{"formula": "Ba1 F6 Pb2", "sg": "P-3m1, #164", "xc": "r2SCAN meta-GGA", "calculated bandgap energy [eV]": 5.21}
{"formula": "Ba3 Bi1 Na1 O6", "sg": "R-3c, #167", "xc": "r2SCANh", "calculated smallest direct gap [eV]": 3.60, "calculated Eg^SOC [eV]": 3.47, "mass per unit volume [g/cm^3]": 6.51, "energy relative to the most stable decomposition products [meV atom⁻¹]": -109}
{"formula": "Ba1 Mg1 Si1", "sg": "P4/nmm, #129", "xc": "r2SCAN meta-GGA", "atomic volume [Å3/atom]": 28.3, "lab value": "volume 27.88 Å³/atom (diffraction)"}
{"formula": "Li4 O4 Ru1", "sg": "C2/m, #12", "xc": "r2SCAN meta-GGA", "mass per unit volume [g/cm^3]": 3.47, "energy relative to the most stable decomposition products [meV atom⁻¹]": 4, "cohesion energy [eV per atom]": 4.47}
{"formula": "Ca2 Cl3", "sg": "P6_3mc, #186", "xc": "r2SCAN+rVV10", "mass per unit volume [g/cm^3]": 2.55, "energy relative to the most stable decomposition products [meV atom⁻¹]": 45, "cohesion energy [eV per atom]": 4.16}
{"formula": "Re2Se3S", "sg": "P-1", "xc": "r2SCAN meta-GGA", "high-frequency dielectric constant ε∞ (r2SCAN)": 11.82}
{"formula": "B20 RuGe", "sg": "P2_13, #198", "xc": "r2SCAN meta-GGA", "net magnetic moment μ [μB/atom]": 0.00}
{"formula": "C7H5N3S2", "sg": "P1, #1", "xc": "r2SCAN meta-GGA", "atomic volume [Å3/atom]": 15.2}
{"formula": "As1 Ho3 S6", "sg": "R3, #146", "xc": "r2SCAN+rVV10", "atomic volume [Å3/atom]": 23.5}
{"formula": "Ga2 La1 Ni1", "sg": "Cmmm, #65", "xc": "r2SCAN meta-GGA", "formation energy per atom [eV per atom]": -0.67}
{"formula": "Pt3 V1", "sg": "Pm-3m, #221", "xc": "r2SCAN meta-GGA", "mass per unit volume [g/cm^3]": 17.83, "energy relative to the most stable decomposition products [meV atom⁻¹]": -29, "cohesion energy [eV per atom]": 5.95, "density of states at the Fermi energy [per eV per atom]": 0.95}
{"formula": "ordered Ga0.5Al1.5Te3", "sg": "P1, #1", "xc": "r2SCAN+rVV10", "mass per unit volume [g/cm^3]": 4.79, "energy relative to the most stable decomposition products [meV atom⁻¹]": 7, "cohesion energy [eV per atom]": 3.41}
{"formula": "HfCuSiAs", "sg": "P4/nmm", "xc": "r2SCAN meta-GGA", "shear modulus [GPa]": 81, "E [GPa]": 203}
{"formula": "Mg(OH)2·H2O", "sg": "P1, #1", "xc": "r2SCAN+D3", "mass per unit volume [g/cm^3]": 2.13}
{"formula": "magnesium gallium sulfide (MgGa2S4)", "sg": "P-3m1, #164", "xc": "r2SCAN meta-GGA", "high-frequency dielectric constant ε∞ (r2SCAN)": 5.18}
{"formula": "Ca3 N5 V2", "sg": "I4/mmm, #139", "xc": "r2SCAN meta-GGA", "formation energy per atom [eV per atom]": -1.25}
{"formula": "In2 Pd1 Te4", "sg": "I4/m, #87", "xc": "r2SCAN meta-GGA", "formation energy per atom [eV per atom]": -0.41}
{"formula": "Cu1 Mn1 Ni2", "sg": "I4/mmm, #139", "xc": "DFT (PBE)", "mass per unit volume [g/cm^3]": 8.44, "energy relative to the most stable decomposition products [meV atom⁻¹]": 50, "cohesion energy [eV per atom]": 4.28, "density of states at the Fermi energy [per eV per atom]": 1.19}
{"formula": "Al3 Np1 Pd2", "sg": "P6/mmm, #191", "xc": "DFT (PBE)", "formation energy per atom [eV per atom]": -0.56}
{"formula": "H6 Mg1 O6 Si1", "sg": "R3, #146", "xc": "r2SCAN+D3", "formation energy per atom [eV per atom]": -1.76}
{"formula": "copper monobromide (CuBr)", "sg": "P-3m1, #164", "xc": "r2SCAN+rVV10", "net magnetic moment μ [μB/atom]": 0.00}
{"formula": "La1 Rh1 Si3", "sg": "I4mm, #107", "xc": "r2SCAN meta-GGA", "net magnetic moment μ [μB/atom]": 0.00}
{"formula": "Cr1 Mn1 Rb1 Te2", "sg": "I-4m2, #119", "xc": "r2SCAN+rVV10", "net magnetic moment μ [μB/atom]": 0.00}
{"formula": "Cl1 N5 S5", "sg": "C2/c, #15", "xc": "r2SCAN+D4", "formation energy per atom [eV per atom]": 0.45}